Computed values

[LDA+SOC] UCuAs₂ [P4/nmm]: net moment = 0.37 μB per atom [experiment: saturation moment per atom 0.3175 μB (single crystal, magnetisation)]
[DFT-PBEsol] CsGdS₂ [P6₃/mmc]: net moment = 1.75 μB per atom
[BEEF-vdW] LaMnSiN [P4/nmm], -3.6% uniaxial deformation along [001]: net moment = 0.32 μB per atom
[mTASK] Fe₃InSn₂ [P6/mmm]: net moment = 0.00 μB per atom